crystal; symmetry; theory; result; experimental value
CsAgF5; Ima2; r2SCAN+rVV10; "density 4.39 g/cm³; energy above competing phases 84 meV/atom; cohesive energy 2.84 eV/atom"; -
Ba6Ge2Pb; P-62m, #189; HSE06 hybrid DFT; calculated band gap 0.0 eV; -
BaO4PRb; Pnma, #62; HSEsol; volume 16 Å³ per atom; -
O4PTl; I-4, #82; r2SCAN meta-GGA; "density 5.08 g/cm³; cohesive energy 4.48 eV/atom"; -
F2Mg; Fd-3m, #227; r2SCAN+U; formation energy -3.6 eV per atom; F2Mg (P42/mnm): formation enthalpy -1124 kJ/mol (quoted CODATA key value)
RbLuSn; P4/nmm; r2SCAN meta-GGA; net magnetic moment 0.0 μB per atom; -
ordered Rb0.5Na0.5FeO2; P21, #4; GGA-PBE; "density 3.67 g/cm³; cohesive energy 4.50 eV/atom"; -
ClFK2; R-3m, #166; r2SCAN+rVV10; volume 24 Å³ per atom; -